First-principles data

formula  symmetry  case  theory  calculated band gap [eV]  observed
CoGa2  Fm-3m  -  WC  0.0  -
GdSeO3Cl  Pnma  -  DFT-HSE06  5.9  -
Pt4S3Se3Te2  Cm  free-standing 2D crystal, number of layers: 2  DFT (LDA)  0.0  -
Pb2Sn4S3Se3  P-3m1  (10-10) surface, 3.6 Å film  DFT (LDA)  0.5  -
MgCu2In2S5(010)  Cm  film thickness 3.9 Å  DFT-HSE06  2.2  -
CaRh2Si2  I4/mmm  -  DFT-r2SCAN  0.0  -
Fr2NiH2F2  Fmmm  -  DFT-HSE06  3.6  -
ZnV2O6  Amm2  -  HISS  4.1  ZnV2O6 (C2/m): band gap = 2.09 eV (powder, diffuse reflectance)
Y2RhSn  P21/m  (010) surface, 7.7 Å film  optB88-vdW  0.0  -
Ag2CuAl2  Imm2  -  DFT-r2SCAN  0.0  -
FePt2Ni8(100)  C2/m  film thickness 12.3 Å  HISS  0.0  -
SrCaPtLi  Cm  -  DFT (LDA)  0.0  -